First-principles data

barium niobium oxide (BaNbO3) (space group P6_3/mmc), constrained to the BaRuO3 lattice by DFT (PBEsol) → mean distance to the nearest neighbour 2.181 Å, mean distance from the Nb site to its 6 nearest neighbours 2.021 Å
ordered In0.5Al1.5O3 (space group R32), R3 atomic arrangement with 38% mixed pairs by HSE06@PBE → calculated band gap 5.48 eV
MnCoB2 (space group P21/m) by SevenNet-l3i5 (machine-learned potential) (remark: without LO-TO splitting) → top optical phonon 779 cm-1
InGaNAs (space group P3m1) by SevenNet-l3i5 (machine-learned potential) → bulk modulus 66 GPa
rubidium copper manganese sulfide (RbCuMnS2) (space group I-4m2), (001) plane strained biaxially by -4.5% by mBJ → net moment 1.00 μB/atom
ScCo6P4 (space group P-6m2) by DFT (PBE) → energy of formation -0.81 eV/atom
ordered Ti0.5Zr0.5N (space group P4/mmm) by PET-OMAD-S (machine-learned potential) (remark: without LO-TO splitting) → top optical phonon 578 cm-1
beta-CoAl, 2.5 GPa by r2SCAN meta-GGA → density of states within about 0.2 eV of the Fermi level 0.337 states/eV per atom, melting point 2484 K; vs expt.: CoAl (Pm-3m) at ambient pressure: melting point = 1648 °C
zirconium tungsten sulfide (ZrWS2) (space group Pmm2), -3% uniaxial deformation along [010] by DFT (PBE) → density of states within about 0.2 eV of the Fermi level 0.514 states/eV per atom, mean Fermi velocity 4.685 10⁵ m/s, uniaxial stress, positive in tension -7.363 GPa
L12 Pt3In (space group Pm-3m) by r2SCAN meta-GGA → density of states within about 0.2 eV of the Fermi level 0.711 states/eV per atom, mean Fermi velocity 4.199 10⁵ m/s, shear modulus (Hill average) 70.59 GPa, Young's modulus (Hill average) 191.3 GPa, elastic constant C11 286.2 GPa, elastic constant C12 186.1 GPa
palladium selenide (PdSe) (space group P6_3/mmc), +2% uniaxial deformation along [0001] by r2SCAN meta-GGA → mean transverse strain -0.775 %
magnesium oxide (MgO2) (space group R-3m), [1-100], [0001] shear strain component = +3.6% by DFT (PBE) → calculated band gap 2.32 eV; vs expt.: MgO2 (Pa-3): optical gap = 4.41 eV (nanostructure, UV-Vis absorption)